Calculated properties

- Hf2S6Zr [C2/m]: MACE-MPA-0+D3(BJ) (machine-learned potential) Voigt–Reuss–Hill shear modulus 25.26 GPa, polycrystalline Young's modulus (Hill) 64.26 GPa
- AlAs3Ga4InP3 [P1]: r2SCAN Voigt–Reuss–Hill shear modulus 46.97 GPa, polycrystalline Young's modulus (Hill) 117.0 GPa, highest zone-center phonon frequency of the computed cell 398.8 cm^-1, alloy formation enthalpy from the P1 parent compounds In2Ga4P3As3 and Al2Ga4P3As3 9.682 meV per atom, VRH Poisson's ratio 0.246, empirically predicted hardness HV 7.093 GPa
- N6Sc5Y [C2/m]: PBE Voigt–Reuss–Hill shear modulus 144.2 GPa, polycrystalline Young's modulus (Hill) 344.6 GPa, VRH Poisson's ratio 0.195, isotropic aggregate VP 9.142 km s⁻¹, transverse elastic wave velocity in the polycrystal 5.628 km s⁻¹, Debye temperature derived from elastic moduli 805.6 K
- In5GaSe6 [Cm]: PET-OMAD-S+D3(BJ) (machine-learned potential) Voigt–Reuss–Hill shear modulus 18.62 GPa, polycrystalline Young's modulus (Hill) 47.48 GPa, VRH Poisson's ratio 0.275
- C5Ge3Si7Sn [Cm]: MACE-MPA-0 (machine-learned potential) Voigt–Reuss–Hill shear modulus 41.39 GPa, polycrystalline Young's modulus (Hill) 110.9 GPa, highest zone-center phonon frequency of the computed cell 606.4 cm^-1, VRH Poisson's ratio 0.340, isotropic aggregate VP 6.409 km s⁻¹, transverse elastic wave velocity in the polycrystal 3.156 km s⁻¹
- CoMoSi [F-43m]: PET-OMat-S (machine-learned potential) Voigt–Reuss–Hill shear modulus 66.33 GPa, polycrystalline Young's modulus (Hill) 176.8 GPa, single-crystal elastic constant C11 268.4 GPa, single-crystal elastic constant C12 130.9 GPa, single-crystal elastic constant C44 64.76 GPa
- B8Ti3Zr [P6/mmm]: PET-OMat-S (machine-learned potential) Voigt–Reuss–Hill shear modulus 232.9 GPa, polycrystalline Young's modulus (Hill) 529.3 GPa, single-crystal elastic constant C11 597.5 GPa, single-crystal elastic constant C12 64.49 GPa, single-crystal elastic constant C13 117.0 GPa, single-crystal elastic constant C33 409.2 GPa
- VMoNi4 [C2/m]: PET-OMat-S (machine-learned potential) Voigt–Reuss–Hill shear modulus 93.65 GPa, polycrystalline Young's modulus (Hill) 244.9 GPa, VRH Poisson's ratio 0.307, isotropic aggregate VP 6.147 km s⁻¹, transverse elastic wave velocity in the polycrystal 3.241 km s⁻¹, Debye temperature derived from elastic moduli 473.2 K
- Pb4STe3 [Pm-3m]: PBEsol Voigt–Reuss–Hill shear modulus 27.64 GPa, polycrystalline Young's modulus (Hill) 69.51 GPa, VRH Poisson's ratio 0.257, isotropic aggregate VP 3.249 km s⁻¹, transverse elastic wave velocity in the polycrystal 1.857 km s⁻¹, Debye temperature derived from elastic moduli 193.1 K
- AlGa2InO6 [R3]: SevenNet-l3i5 (machine-learned potential) Voigt–Reuss–Hill shear modulus 81.29 GPa, polycrystalline Young's modulus (Hill) 213.0 GPa, single-crystal elastic constant C11 332.6 GPa, single-crystal elastic constant C12 153.7 GPa, single-crystal elastic constant C13 107.3 GPa, single-crystal elastic constant C33 294.1 GPa
- AlCoPtTi [Pmmm]: EAM (force field) (remark: doubtful: it relaxed to a cell whose proportions differ from the given one's by over 8%) Voigt–Reuss–Hill shear modulus 56.03 GPa, polycrystalline Young's modulus (Hill) 151.6 GPa, VRH Poisson's ratio 0.353
- TaWCN [Cm]: MACE-MPA-0 (machine-learned potential) Voigt–Reuss–Hill shear modulus 144.5 GPa, polycrystalline Young's modulus (Hill) 382.4 GPa, highest zone-center phonon frequency of the computed cell 562.3 cm^-1, alloy formation enthalpy from the Pmm2 parent compounds TaWN2 and TaWC2 16.82 meV per atom
- Cl6ScY [R3]: PET-OMAD-S+D3(BJ) (machine-learned potential) Voigt–Reuss–Hill shear modulus 8.06 GPa, polycrystalline Young's modulus (Hill) 20.60 GPa, single-crystal elastic constant C11 35.31 GPa, single-crystal elastic constant C12 17.02 GPa, single-crystal elastic constant C13 4.57 GPa, single-crystal elastic constant C33 23.30 GPa
- Zn2NCl [R3m]: PET-OMat-S+D3(BJ) (machine-learned potential) Voigt–Reuss–Hill shear modulus 13.03 GPa, polycrystalline Young's modulus (Hill) 35.80 GPa, single-crystal elastic constant C11 133.6 GPa, single-crystal elastic constant C12 66.03 GPa, single-crystal elastic constant C13 13.59 GPa, single-crystal elastic constant C33 49.09 GPa
- YSc2N3 [Immm]: PBEsol Voigt–Reuss–Hill shear modulus 145.9 GPa, polycrystalline Young's modulus (Hill) 350.4 GPa
- BrClCu2 [P-4m2]: LDA Voigt–Reuss–Hill shear modulus 10.32 GPa, polycrystalline Young's modulus (Hill) 29.45 GPa, VRH Poisson's ratio 0.426, isotropic aggregate VP 3.962 km s⁻¹, transverse elastic wave velocity in the polycrystal 1.419 km s⁻¹, Debye temperature derived from elastic moduli 177.9 K
- AlGaHgO4 [R3m]: MACE-MPA-0 (machine-learned potential) Voigt–Reuss–Hill shear modulus 32.75 GPa, polycrystalline Young's modulus (Hill) 91.74 GPa, single-crystal elastic constant C11 208.7 GPa, single-crystal elastic constant C12 142.2 GPa, single-crystal elastic constant C13 105.6 GPa, single-crystal elastic constant C33 262.2 GPa
- Ru2CoCuAl2 [Cmmm]: MACE-MPA-0 (machine-learned potential) Voigt–Reuss–Hill shear modulus 91.87 GPa, polycrystalline Young's modulus (Hill) 235.8 GPa, VRH Poisson's ratio 0.284, isotropic aggregate VP 6.123 km s⁻¹, transverse elastic wave velocity in the polycrystal 3.365 km s⁻¹, Debye temperature derived from elastic moduli 476.0 K
- NaSc3HgSb2As2 [Cmm2]: PBE Voigt–Reuss–Hill shear modulus 11.73 GPa, polycrystalline Young's modulus (Hill) 32.12 GPa, highest zone-center phonon frequency of the computed cell 272.9 cm^-1, alloy formation enthalpy from the P-43m parent compounds NaSc3HgSb4 and NaSc3HgAs4 1.254 meV per atom
- La2O2STe [Aem2]: MACE-MPA-0 (machine-learned potential) Voigt–Reuss–Hill shear modulus 30.52 GPa, polycrystalline Young's modulus (Hill) 81.60 GPa, highest zone-center phonon frequency of the computed cell 440.9 cm^-1, alloy formation enthalpy from the Cmce parent compounds LaSO and LaTeO -4.789 meV per atom, VRH Poisson's ratio 0.337, isotropic aggregate VP 4.530 km s⁻¹
- AsIn3PSb [P3m1]: PBEsol (remark: doubtful) Voigt–Reuss–Hill shear modulus 24.66 GPa, polycrystalline Young's modulus (Hill) 64.01 GPa, single-crystal elastic constant C11 89.96 GPa, single-crystal elastic constant C12 36.24 GPa, single-crystal elastic constant C13 30.66 GPa
- Cd2Co3MgO6 [Cm]: PET-OMat-S (machine-learned potential) Voigt–Reuss–Hill shear modulus 27.45 GPa, polycrystalline Young's modulus (Hill) 76.07 GPa, highest zone-center phonon frequency of the computed cell 541.9 cm^-1
- 3C-CSi [F-43m]: PBEsol Voigt–Reuss–Hill shear modulus 187.2 GPa, polycrystalline Young's modulus (Hill) 437.9 GPa, single-crystal elastic constant C11 389.4 GPa, single-crystal elastic constant C12 137.0 GPa, single-crystal elastic constant C44 243.8 GPa, VRH Poisson's ratio 0.170; vs experimental value: shear modulus = 191 GPa (β), Young's modulus = 410 GPa (beta, ceramic, sintered), C11 = 390 GPa (cubic), C12 = 142 GPa (cubic), C44 = 256 GPa (zinc blende (3C, beta), quoted earlier experiment), Poisson's ratio = 0.17 (3C, 298 K, isotropic aggregate average from single-crystal elastic constants)
- CdMgO4Zn2 [Cm]: MACE-MPA-0 (machine-learned potential) Voigt–Reuss–Hill shear modulus 30.61 GPa, polycrystalline Young's modulus (Hill) 83.79 GPa
- Ga2InO6Sc [R3]: SevenNet-0 (machine-learned potential) Voigt–Reuss–Hill shear modulus 62.61 GPa, polycrystalline Young's modulus (Hill) 166.3 GPa, single-crystal elastic constant C11 286.5 GPa, single-crystal elastic constant C12 148.0 GPa, single-crystal elastic constant C13 99.36 GPa, single-crystal elastic constant C33 214.8 GPa
- In2N5Sc3 [C2/m]: PBE Voigt–Reuss–Hill shear modulus 110.9 GPa, polycrystalline Young's modulus (Hill) 276.6 GPa
- Al3NP3Y [Cm]: MACE-MPA-0 (machine-learned potential) Voigt–Reuss–Hill shear modulus 24.22 GPa, polycrystalline Young's modulus (Hill) 66.26 GPa, highest zone-center phonon frequency of the computed cell 583.6 cm^-1, alloy formation enthalpy from the Cm parent compounds YAl3N4 and YAl3P4 -67.66 meV per atom, VRH Poisson's ratio 0.368, isotropic aggregate VP 6.322 km s⁻¹
- CuNiPtZn [Pmm2]: PET-OMat-S (machine-learned potential) Voigt–Reuss–Hill shear modulus 52.79 GPa, polycrystalline Young's modulus (Hill) 143.0 GPa, VRH Poisson's ratio 0.355, isotropic aggregate VP 4.383 km s⁻¹, transverse elastic wave velocity in the polycrystal 2.080 km s⁻¹, Debye temperature derived from elastic moduli 296.1 K
- Y2Sc3AlN6 [P3m1]: SevenNet-0+D3(BJ) (machine-learned potential) Voigt–Reuss–Hill shear modulus 95.43 GPa, polycrystalline Young's modulus (Hill) 247.6 GPa, single-crystal elastic constant C11 317.6 GPa, single-crystal elastic constant C12 151.4 GPa, single-crystal elastic constant C13 133.7 GPa, single-crystal elastic constant C33 358.2 GPa
- GeNi2Si [P21/m]: PET-OMat-S (machine-learned potential) Voigt–Reuss–Hill shear modulus 55.49 GPa, polycrystalline Young's modulus (Hill) 147.7 GPa
- SbScSe2Te [R3m]: SevenNet-l3i5+D3(BJ) (machine-learned potential) Voigt–Reuss–Hill shear modulus 15.39 GPa, polycrystalline Young's modulus (Hill) 40.71 GPa, single-crystal elastic constant C11 64.12 GPa, single-crystal elastic constant C12 26.46 GPa, single-crystal elastic constant C13 28.73 GPa, single-crystal elastic constant C33 49.75 GPa
- SnSi3SSe7 [P1]: PET-MAD-S 1.6 (machine-learned potential) Voigt–Reuss–Hill shear modulus 15.14 GPa, polycrystalline Young's modulus (Hill) 37.35 GPa, highest zone-center phonon frequency of the computed cell 498.2 cm^-1, alloy formation enthalpy from the C2 parent compounds Sn4SSe7 and Si4SSe7 0.391 meV per atom, VRH Poisson's ratio 0.233, isotropic aggregate VP 3.292 km s⁻¹